[DFT-HSE06] K2NiF4-type Cs2CdCl4(100), 5.4 Å film: electron affinity (EA) = 2.14 eV
[DFT-PBE] YScInN3(11-20) in P3m1, trigonal, 8.4 Å film: electron affinity (EA) = 2.82 eV
[DFT-PBEsol] C in Fd-3m, (111) surface, 16.4 Å film, hydrogen-capped: electron affinity (EA) = 0.83 eV
[DFT (LDA)] BiTeCl in P63mc, sheet, 3 layers (remark: doubtful): electron affinity (EA) = 6.80 eV
[DFT-PBEsol] InGaAl2S6(010) in Cm, monoclinic, 5.5 Å film: electron affinity (EA) = 4.19 eV
[optB88-vdW] GaAsP2Se6 in R3, rhombohedral, atomically thin sheet, 2 layers: electron affinity (EA) = 4.58 eV
[rVV10] α-GeSe in Pnma, sheet, 4 layers: electron affinity (EA) = 3.85 eV; vs measured: GeSe (Pnma): electron affinity = 4.27 eV (ionisation energy less the band gap)
[DFT-PBEsol] CdSnPAs(11-20) in R3m, rhombohedral, 4.2 Å film: electron affinity (EA) = 4.20 eV
[DFT (LDA)] Sn4Se3S5, atomically thin sheet (remark: doubtful): electron affinity (EA) = 5.46 eV
[DFT-PBE] HfZrO4(100) in Pmmn, orthorhombic, 7.1 Å film: electron affinity (EA) = 2.42 eV
[DFT-HSE06] LiCuBr2 in P-4m2, sheet, 1 layer: electron affinity (EA) = 2.58 eV
[DFT-PBEsol] Al2PAs(11-20) in R3m, rhombohedral, 9.9 Å film: electron affinity (EA) = 4.74 eV